PBE+U predicts that LuAgNi6O8 (R-3) has an average volume per atom of 11 Å3/atom.

PET-MAD-S 1.6 (machine-learned potential) gives D022 vanadium trialuminide an average volume per atom of 14 Å3/atom.

SevenNet-l3i5 (machine-learned potential) gives Ga₅BAs₆ (P3m1) (+3% (101̄0) biaxial strain) an average volume per atom of 23 Å3/atom.

r2SCAN predicts that double perovskite strontium magnesium tungstate (I4/m) (-1% (001) biaxial strain) has an average volume per atom of 12 Å3/atom.

optB88-vdW gives Sb₄NCl (P3m1) an average volume per atom of 26 Å3/atom.

PW91 gives copper chromium disulfide (R3m) an average volume per atom of 17 Å3/atom. Experiment gives it a volume of 16.35 Å³/atom (300 K, diffraction).

CHGNet 0.3.0 (machine-learned potential) gives CoAu2Cu (C2/m) (at 3 GPa) an average volume per atom of 15 Å3/atom.

optB86b-vdW predicts that Li₆PAs (P6̄m2) (+3% (101̄0) biaxial strain) has an average volume per atom of 16 Å3/atom.

LDA gives Zn₃Sn₅O₈ (P4mm) an average volume per atom of 16 Å3/atom.

MACE-MPA-0 (machine-learned potential) gives In3GaP2As2 (Cm) (+0.5% uniaxial strain along [010]) an average volume per atom of 27 Å3/atom.

LDA predicts that YGe₂SbTe₅ (P3m1) has an average volume per atom of 29 Å3/atom.

PET-OMat-S (machine-learned potential) gives Ca₂HgSb (Fm3̄m) (+3% (111) biaxial strain) an average volume per atom of 29 Å3/atom.

PBEsol gives alpha-Sn (Fd-3m) an average volume per atom of 35 Å3/atom. As measured, it has a volume of 34.19 Å³/atom (diffraction).

PET-MAD-S 1.6 (machine-learned potential) gives Cs₂LiGaH₄F₂ (C2/m) (uniaxially strained by -1% along [001]) an average volume per atom of 17 Å3/atom.

PBEsol gives SnGe (C2/m) an average volume per atom of 23 Å3/atom.

CHGNet 0.3.0 (machine-learned potential) gives Co₃Pt₂Ni₃ (P4̄m2) an average volume per atom of 12 Å3/atom.

PBE predicts that Pd₃Zn₃Al₂ (Pmm2) (P = 9 GPa) has an average volume per atom of 14 Å3/atom.

PBEsol gives KBe₂BO₃F₂ (R3̄c) (uniaxially strained by +1.2% along [0001]) an average volume per atom of 12 Å3/atom. In the lab, unstrained KBe2BO3F2 (R-3c) shows a volume of 11.75 Å³/atom (291 K, diffraction).

r2SCAN+D3(BJ) gives CdMg₂Bi₂ (P3̄m1) an average volume per atom of 28 Å3/atom.

LDA predicts that nickel(II) sulfide (Fm3̄m) has an average volume per atom of 12 Å3/atom. As measured, NiS (R3m) has a volume of 13.96 Å³/atom (diffraction).

PBE gives Zr₃TiO₈ (Amm2) (uniaxially strained by -1.5% along [100]) an average volume per atom of 11 Å3/atom.

PBEsol predicts that Pb₅SeTe₄ (R3̄m) has an average volume per atom of 32 Å3/atom.

MACE-MPA-0 (machine-learned potential) predicts that CaPbTi₂O₆ (P4mm) (uniaxially strained by -0.75% along [110]) has an average volume per atom of 14 Å3/atom.

GFN1-xTB (tight binding) gives GaAlAs₂ (P4̄m2) (-3% (001) biaxial strain) an average volume per atom of 22 Å3/atom.